DFT results

According to BKS (force field), O2Si (C2) (biaxial ε∥ = -1.5%, (001) plane) has a volume of 17 Å³/atom. When unstrained O2Si (P3221) is measured, the volume is 12.55 Å³/atom (diffraction).

At the PBE+D3(BJ) level, Pt4S3Se3Te2 (Pm) ([100] axis strained uniaxially by +4.5%) shows a volume of 21 Å³/atom.

At the DFT-PBEsol level, MgO3Sn (R-3) (using the MgTiO3 cell parameters) shows a calculated band gap of 3.4 eV. In experiments on MgO3Sn (phase not stated), the optical gap is 3.38 eV (film, direct allowed, spray-deposited from 1:1 Mg:Sn solution, annealed at 500 C, Tauc plot).

According to DFT-PBE, CN2SeSr6 (P4/mmm) has a lowest optical phonon at the zone centre (negative if imaginary) of -159.8 cm⁻¹.

At the r²SCAN+rVV10 level, D022 TiAl3 (I4/mmm) shows a density of states within about 0.2 eV of the Fermi level of 0.399 states/eV per atom and a mean Fermi velocity of 5.043 10⁵ m/s.

At the DFT-r2SCAN level, CaO6Ru2Sr (P4/mmm) (P = 4 GPa) shows a spin polarisation near the Fermi level of -75.73 %.

At the DFT-r2SCAN level, BaCr2O7Sr2 (I4/mmm) shows a magnetic moment of 0.3 μB/atom.

According to DFT-PBEsol, delafossite AlCuO2 (R-3m) (biaxial ε∥ = -0.8%, (0001) plane) (remark: doubtful) has a hole mass (harmonic mean over directions) of 2.036 m_e. Experiment gives unstrained AlCuO2 (delafossite 3R, R-3m) a hole mass of 0.9 m_e (single crystal, in the basal plane, 300 K, ARPES).

At the rev-vdW-DF2 level, OSSeSn4Te (Pm) (remark: doubtful: the gap is so narrow that the bands may be inverted) shows a hole mass (harmonic mean over directions) of 0.421 m_e.

According to DFT-r2SCAN, ordered Cs0.5Li1.5S (P-3m1) has an electron effective mass of 0.44 m_e.

At the DFT-PBE level, ErLiTa (P63/mmc) shows a density of states within about 0.2 eV of the Fermi level of 2.406 states/eV per atom, a spin polarisation near the Fermi level of -55.29 % and a largest spin moment on one atom of 2.563 μB.

At the HSE06@PBE level, a 2D sheet of ordered GeSe0.5Te0.5 (+0.5% equibiaxial in-plane strain) shows an ionization potential of 4.4 eV.

According to PBE+D4, BiSbO2Te2 (Cmmm) (at 4.5 GPa) has a density of states within about 0.2 eV of the Fermi level of 0.332 states/eV per atom.

At the DFT-r2SCAN level, BaHf2O6Sr (Imm2) (remark: without LO-TO splitting) shows a highest zone-center phonon of 817 cm-1.

At the rigid-ion Morse (force field) level, ordered Sn0.25Si0.75O2 (P2/m) ([001] axis strained uniaxially by +1.5%) shows a volume of 9 Å³/atom.

According to GFN1-xTB (tight binding), Mo2S4Se2W (P3m1) (+2.25% [1-100] uniaxial strain, lateral dimensions fixed) (remark: doubtful: it relaxed to a cell whose proportions differ from the given one's by over 8%) has an electron effective mass of 0.82 m_e.